Simulation summary

Formula, Symmetry, Case, Method, Result, measured
InGa4As5, Cm, -, HSE06, a-axis length 13.52 Å; unit-cell parameter b 4.076 Å; cell length c 9.991 Å; crystal density 5.323 g/cm3; mean NN distance 2.475 Å; lattice angle β of the conventional cell 119.4 degrees, -
ordered TiNiGe0.75Si1.25, "Pm, no. 6", "substitutional Co impurity at the Ni site (site 1 of 4), substituted fraction x = 1/8", r²SCAN, a-axis length 5.802 Å; unit-cell parameter b 2.998 Å; cell length c 13.15 Å; average distance from the impurity site to the 6 nearest atoms 2.383 Å; lattice volume change on a per-atom basis -0.250 %, -
AlAgGeS4, "I-4, no. 82", -, r²SCAN, a-axis length 5.740 Å; cell length c 9.653 Å, -
hafnium zinc nitride (Hf4ZnN2), "P2_1/m, no. 11", -, r²SCAN, a-axis length 3.302 Å; unit-cell parameter b 11.42 Å; cell length c 5.763 Å, -
Pt2Ag5 intermetallic, "C2/m, no. 12", -, r²SCAN, a-axis length 9.133 Å; unit-cell parameter b 4.073 Å; cell length c 6.300 Å; crystal density 13.27 g/cm3; mean NN distance 2.818 Å; lattice angle β of the conventional cell 96.84 degrees, -
Ga6AlP7, I-4m2, -, r²SCAN, a-axis length 3.858 Å; cell length c 38.13 Å, -
cryolite-type VNa3F6, -, "substitutional Hg impurity at the Na site (7-fold site), 16.7% Hg doping", r²SCAN, a-axis length 5.636 Å; unit-cell parameter b 5.752 Å; cell length c 10.15 Å; average distance from the impurity site to the 7 nearest atoms 2.952 Å; lattice volume change on a per-atom basis 8.934 %, -
AlIn5As4Sb2, "P3m1, no. 156", -, r²SCAN, a-axis length 4.359 Å; cell length c 21.66 Å, -
titanium chromium arsenide (TiCrAs), "P-62m, no. 189", "substitutional P impurity at the As site (next to 6 Cr and 3 Ti), substituted fraction x = 1/9", PBEsol, a-axis length 6.531 Å; cell length c 3.279 Å; average distance from the impurity site to the 9 nearest atoms 2.378 Å; lattice volume change on a per-atom basis -1.107 %, -
Al3BP2As2, "Pmm2, no. 25", "substitutional S impurity at the P site (next to 4 Al), substituted fraction x = 1/18", r²SCAN, a-axis length 3.762 Å; unit-cell parameter b 3.766 Å; cell length c 10.90 Å; average distance from the impurity site to the 4 nearest atoms 2.408 Å; lattice volume change on a per-atom basis -0.094 %, -
magnesium cadmium zinc selenide (MgCdZnSe3), "P3m1, no. 156", "substitutional Al impurity at the Zn site (site 2 of 2), substituted fraction x = 1/6", r²SCAN, a-axis length 4.204 Å; cell length c 20.56 Å; average distance from the impurity site to the 4 nearest atoms 2.455 Å; lattice volume change on a per-atom basis 1.284 %, -
ScNbPd6 intermetallic, "P4/mmm, no. 123", "substitutional Ni impurity at the Pd site (next to 4 Nb and 8 Pd), substituted fraction x = 1/24", r²SCAN, a-axis length 3.933 Å; cell length c 7.920 Å; average distance from the impurity site to the 12 nearest atoms 2.726 Å; lattice volume change on a per-atom basis -0.807 %, -
lanthanum tin oxide (La2Sn2O7), "Fd-3m, no. 227", -, HSE06, a-axis length 10.70 Å, "a = 10.703 Å (pyrochlore, neutron powder diffraction)"
GaAl2C, P63/mmc, -, r²SCAN, a-axis length 3.052 Å; cell length c 13.24 Å, -
palladium indium antimonide (Pd9In2Sb), "P4/mmm, no. 123", -, r²SCAN, a-axis length 3.996 Å; cell length c 12.06 Å, -
Hf3VS4Se4, Pm, -, r²SCAN+D3(BJ), a-axis length 5.923 Å; unit-cell parameter b 3.609 Å; cell length c 12.55 Å; lattice angle β of the conventional cell 90.00 degrees, -
ordered In0.25Ga0.75Te0.5Se0.5, "R3m, no. 160", -, r²SCAN+D3(BJ), a-axis length 3.975 Å; cell length c 50.07 Å, -
InCuSiTe4, "I-4, no. 82", "substitutional Co impurity at the Cu site, substituted fraction x = 1/5", r²SCAN, a-axis length 6.248 Å; cell length c 11.36 Å; average distance from the impurity site to the 4 nearest atoms 2.550 Å; lattice volume change on a per-atom basis 0.108 %, -
Sc3CoCu2 intermetallic, "Cmmm, no. 65", "substitutional W impurity at the Sc site (8-fold site), 8.33% W doping", PBEsol, a-axis length 4.478 Å; unit-cell parameter b 13.35 Å; cell length c 3.157 Å; average distance from the impurity site to the 8 nearest atoms 2.534 Å; lattice volume change on a per-atom basis -0.803 %, -
antiperovskite Co3MgC, "Pm-3m, no. 221", "substitutional Cu impurity at the Mg site, 12.5% Cu doping", PBEsol, a-axis length 3.721 Å; average distance from the impurity site to the 12 nearest atoms 2.589 Å; lattice volume change on a per-atom basis -0.537 %, -
scandium palladium silicide (ScPd5Si), "P4/mmm, no. 123", -, r²SCAN, a-axis length 3.949 Å; cell length c 6.939 Å, -
ordered Cd0.25Hg0.25Zn0.5Te, "P-4m2, no. 115", -, HSE06, a-axis length 4.483 Å; cell length c 12.76 Å, -
CuGe3As4, "Pmn2_1, no. 31", -, r²SCAN, a-axis length 8.233 Å; unit-cell parameter b 6.736 Å; cell length c 6.516 Å; crystal density 5.341 g/cm3; mean NN distance 2.402 Å; minimum interatomic distance 2.355 Å, -
Mg2Au9Ag intermetallic, "P4/mmm, no. 123", -, r²SCAN, a-axis length 4.094 Å; cell length c 12.41 Å, -
titanium sulfide (TiS2), "I4_1/amd, no. 141", "substitutional C impurity at the S site, substituted fraction x = 1/16", PBEsol, a-axis length 6.718 Å; cell length c 9.709 Å; average distance from the impurity site to the 3 nearest atoms 1.959 Å; lattice volume change on a per-atom basis -1.498 %, -
ZrIr2Zn intermetallic, "Fm-3m, no. 225", -, r²SCAN, a-axis length 6.302 Å; crystal density 14.36 g/cm3; mean NN distance 2.729 Å; minimum interatomic distance 2.729 Å, -
Y2OS2, "P2_1/c, no. 14", "substitutional Br impurity at the S site (5-fold site), substituted fraction x = 1/16", r²SCAN, a-axis length 8.337 Å; unit-cell parameter b 6.902 Å; cell length c 6.856 Å; average distance from the impurity site to the 5 nearest atoms 2.979 Å; lattice volume change on a per-atom basis 0.818 %, -
ordered Sn0.3125Ge0.6875, "Cm, no. 8", -, r²SCAN, a-axis length 7.303 Å; unit-cell parameter b 4.217 Å; cell length c 27.77 Å, -
CV2, P-3m1, "Bi substituting for V, 16.7% Bi", r²SCAN, a-axis length 2.904 Å; cell length c 5.292 Å; average distance from the impurity site to the 3 nearest atoms 2.725 Å; lattice volume change on a per-atom basis 19.79 %, -
Heusler GaMnCo2, "Fm-3m, no. 225", -, PBEsol, a-axis length 5.633 Å, a = 5.767 Å
HfMnPd6 intermetallic, "P4/mmm, no. 123", "substitutional Li impurity at the Pd site (next to 4 Hf and 8 Pd), substituted fraction x = 1/24", r²SCAN, a-axis length 3.964 Å; cell length c 7.807 Å; average distance from the impurity site to the 12 nearest atoms 2.772 Å; lattice volume change on a per-atom basis -0.213 %, -
Y4Pd2Ag intermetallic, "R-3m, no. 166", "substitutional Co impurity at the Pd site, substituted fraction x = 1/8", r²SCAN, a-axis length 4.977 Å; cell length c 23.80 Å; average distance from the impurity site to the 8 nearest atoms 2.907 Å; lattice volume change on a per-atom basis -1.300 %, -